DFT results

compound	space group	system	lab value	method	result
wurtzite MgSe	No. 186	-	a = 4.145, c = 6.723 Å (hexagonal)	DFT (PBEsol)	lattice parameter a 4.220 Å; unit cell dimension c 6.783 Å
Ti2GeNi3	No. 5	-	-	DFT (PBEsol)	lattice parameter a 4.354 Å; length of lattice vector b 8.239 Å; unit cell dimension c 5.425 Å; density ρ 7.597 g/cc; average nearest-neighbor distance 2.444 Å; average distance between Ni and its 10 nearest neighbours 2.581 Å
Ru2Pt	No. 71	-	-	DFT (PBEsol)	lattice parameter a 2.694 Å; length of lattice vector b 3.785 Å; unit cell dimension c 8.160 Å; density ρ 15.86 g/cc; average nearest-neighbor distance 2.638 Å; closest atom–atom distance 2.629 Å
Pd	Fm-3m	Pt substituting for Pd, 1 in 27	-	DFT (PBE)	lattice parameter a 3.945 Å; mean dopant–neighbour distance over the 12 closest atoms 2.789 Å; relative change in mean atomic volume 0.052 %
orthorhombic WTe2	-	-	a = 3.496, b = 6.282, c = 14.073 Å (orthorhombic Td, earlier experimental lattice parameter, on the paper's own axes), density = 9.44 g/cm³ (orthorhombic)	PBE+D3(BJ)	lattice parameter a 3.483 Å; length of lattice vector b 6.264 Å; unit cell dimension c 13.48 Å; density ρ 9.914 g/cc; average nearest-neighbor distance 2.740 Å; average layer spacing d_avg 6.741 Å
Cs	P63/mmc	-	-	DFT (PBE)	lattice parameter a 5.562 Å; unit cell dimension c 8.809 Å
MoReS2Te2	No. 44	-	-	r2SCAN meta-GGA	lattice parameter a 7.036 Å; length of lattice vector b 7.355 Å; unit cell dimension c 10.29 Å
TiGeSi	No. 22	-	-	r2SCAN meta-GGA	lattice parameter a 4.907 Å; length of lattice vector b 8.436 Å; unit cell dimension c 8.635 Å; density ρ 5.522 g/cc; average nearest-neighbor distance 2.578 Å; closest atom–atom distance 2.575 Å